Simulation summary

Q: What does r2SCAN+rVV10 give for KS2Sc (R-3m, rhombohedral)?
A: The formation energy is -2.1 eV/atom.

Q: What does HSE give for Na4O8Ti3 (F222, orthorhombic)?
A: The theoretical minimum direct band gap is 4.01 eV.

Q: What does r²SCAN give for AlO4Ru (P-421m, tetragonal)?
A: The volume per atom is 10 Å3/atom.

Q: What does r²SCAN give for Be2F5Na (Cc, monoclinic)?
A: The formation energy is -3.4 eV/atom.

Task: estimate the r2SCAN+U result for CuFeSiO4 (I-4).
Answer: volume per atom 12 Å3/atom

Q: What does r2SCAN+U give for F6KMoV (P4/nmm, tetragonal)?
A: The volume per atom is 16 Å3/atom.

Task: estimate the r²SCAN result for Ba11Gd4O17 (R-3m, rhombohedral).
Answer: net magnetic moment μ 0.0 μ_B/atom

Q: What does r²SCAN give for Bi6LuMn5 (R-3m, rhombohedral)?
A: The formation energy is -0.1 eV/atom.

Task: estimate the r²SCAN result for CdCl4Na2 (I-42d, tetragonal).
Answer: volume per atom 26 Å3/atom

Task: estimate the r²SCAN result for BaBr6 (C2/c).
Answer: volume per atom 36 Å3/atom

Task: estimate the an optimally tuned hybrid with spin-orbit coupling result for CsNaTe (P4/nmm, tetragonal).
Answer: theoretical band-gap energy 3.6 eV

Task: estimate the r2SCAN+rVV10 result for AgKTe2Zn (I-4m2, tetragonal).
Answer: formation energy -0.6 eV/atom

Task: estimate the r²SCAN result for BeCl2 (I-43m, cubic).
Answer: optical dielectric constant calculated with r2SCAN 2.34

Task: estimate the r²SCAN result for NbO2Ti (R-3m, rhombohedral).
Answer: modulus of rigidity 112 GPa and Young's modulus 292 GPa

Task: estimate the r2SCAN0 result for NaMgF3 (R-3c).
Answer: volume per atom 11 Å3/atom
Experiment gives NaMgF3 (Pnma) a volume of 11.21 Å³/atom (200 K, diffraction).

Q: What does r2SCAN+rVV10 give for CsPb2IBr4 (I4/mcm)?
A: The volume per atom is 36 Å3/atom.